PBEsol predicts that AlB2-type ScB2 (P6/mmm) has an atomic volume of 9.8 A^3/atom. Experiment gives it a volume of 10.08 Å³/atom (diffraction).

r²SCAN+D4 gives beryllium dichloride (BeCl2) (#164) an atomic volume of 17.5 A^3/atom. In the lab, BeCl2 (Ibam) shows a volume of 22.58 Å³/atom (diffraction).

PBEsol gives Y3Sc3FeSbP (Pm) an atomic volume of 21.8 A^3/atom.

SevenNet-l3i5 (machine-learned potential) predicts that Li3AgMg2C4O12 (P1) has an atomic volume of 10.7 A^3/atom.